CaRuPb2O6 (R3), R3 order with 43% unlike pairs by HSE06 (remark: doubtful: it includes the strain energy of another functional's geometry) → energy relative to the R3̄ ordering with 57% unlike pairs 15.26 meV/atom
orthorhombic PbMn₂STe₂ (No. 44) by PET-OMat-S (machine-learned potential) (remark: not the ground state; without LO-TO splitting) → maximum zone-center phonon frequency (no LO-TO splitting) 247 cm-1
rhombohedral Ga₂AsPO₆ (No. 160) by MACE-MPA-0+D3(BJ) (machine-learned potential) (remark: without LO-TO splitting) → maximum zone-center phonon frequency (no LO-TO splitting) 796 cm-1
hexagonal ZrCo₆Ge₄Si₂ (No. 187), +2% equibiaxial strain in (0001) by r2SCAN → lattice strain Δd/d_0 of the (0001) planes -1.022 %
triclinic V₃Mn₂ReCo₃Pt₃ (No. 2), +1.5% equibiaxial strain in (100) by r2SCAN (remark: doubtful) → density of states N(E) averaged over approximately E_F ± 0.4 eV 0.715 states/eV per atom, spin polarisation in the vicinity of the Fermi level -40.19 %, max. atomic spin moment m_s 3.619 μ_B, strain energy 6.896 meV/atom, average in-plane stress (tensile positive) 5.221 GPa
monoclinic Ca₂CrVO₆ (No. 12) by MACE-MPA-0+D3(BJ) (machine-learned potential) (remark: without LO-TO splitting) → maximum zone-center phonon frequency (no LO-TO splitting) 810 cm-1
orthorhombic GaB₂As₂Sb (No. 44), -0.5% equibiaxial strain in (100) by r2SCAN → cell parameter a 3.651 Å, unit-cell edge length b 11.15 Å, c 5.234 Å, mass density 5.659 g/cm^3, average nearest-neighbour interatomic distance 2.172 Å, shortest B nearest-neighbour distance 2.080 Å
rhombohedral CB₄Cl₆O (No. 160), under an applied pressure of 1 GPa by HSE06+D3 (remark: doubtful: the result may have an error that comes from the set-up or the analysis) → conduction-band effective mass 2.00 m0
hexagonal Hf₅Ge₃ (No. 193), under an applied pressure of 16 GPa by PBEsol → atomic volume 16.9 A^3/atom
SnVS3Se (Pm) by BEEF-vdW → magnetic moment per atom 0.15 μB per atom
orthorhombic AlGaS₂Te (No. 25), +3% shear deformation between [100] and [001] by r2SCAN+rVV10 → harmonic average of the effective mass of holes over crystal directions 1.974 m0
triclinic cupric tungstate, +3% uniaxial deformation along [001] by PET-OMAD-S (machine-learned potential) → atomic volume 11.3 A^3/atom [experiment: unstrained CuWO4 (P-1): volume 11.02 Å³/atom (diffraction)]
tetragonal Ca₂MnO₃Br (No. 129) by HSE06+D3(BJ) (remark: not the ground state) → magnetic moment per atom 0.57 μB per atom
cubic cobalt metal (Co) (No. 225) by r2SCAN → bulk modulus B 214 GPa [experiment: bulk modulus 182 GPa (300 K)]
tetragonal Ni₃Pd (No. 139) by MACE-MPA-0 (machine-learned potential) → formation enthalpy 0.04 eV/atom
InGa4PSb4 (I-4) by MACE-MPA-0 (machine-learned potential) → G_H 25.63 GPa, Young's modulus (Voigt–Reuss–Hill average) 65.53 GPa, C11 77.63 GPa, C12 31.89 GPa, C13 39.04 GPa, C33 68.89 GPa
orthorhombic Mg₃YTe₄ (No. 65) by r2SCAN → formation enthalpy -1.09 eV/atom
corundum-type divanadium trioxide, +1% equibiaxial strain in (112̄0) by MS-B86bl → atomic volume 10.4 A^3/atom [experiment: unstrained V2O3 (R-3c): volume 9.91 Å³/atom (diffraction)]
cubic Y₃Tl (No. 221) by PBEsol → formation enthalpy -0.25 eV/atom
cubic disodium selenide (Na₂Se) (No. 224) by AM05 → C11 13.08 GPa, C12 14.81 GPa, C44 3.81 GPa
rhombohedral Ca₂AuO₂I (No. 166), +1.5% equibiaxial strain in (101̄0) by PET-MAD-S 1.6+D3(BJ) (machine-learned potential) → atomic volume 21.5 A^3/atom
Pb2H6Zn (P21/c) by r2SCAN+rVV10 → harmonic average of the effective mass of holes over crystal directions 0.417 m0
2H-tungsten(IV) telluride, +0.75% uniaxial deformation along [112̄0] by r2SCAN+rVV10 → spectral reflectance at 589 nm 42.55 %, index of refraction at 589 nm 4.449, k at 589 nm 1.133, index of refraction at 193 nm 1.408, k at 193 nm 2.091
tetragonal Al₂B₃N₃P₂ (No. 119) by PET-OMat-S (machine-learned potential) → C44 68.28 GPa, Poisson's ratio from the Hill-averaged bulk and shear moduli 0.284, theoretical Vickers hardness (H_v, empirical model) 13.68 GPa, speed of sound (longitudinal, polycrystalline) 9.759 km s⁻¹, polycrystalline shear wave velocity 5.360 km s⁻¹, elastic-constant Debye temperature T_D 825.0 K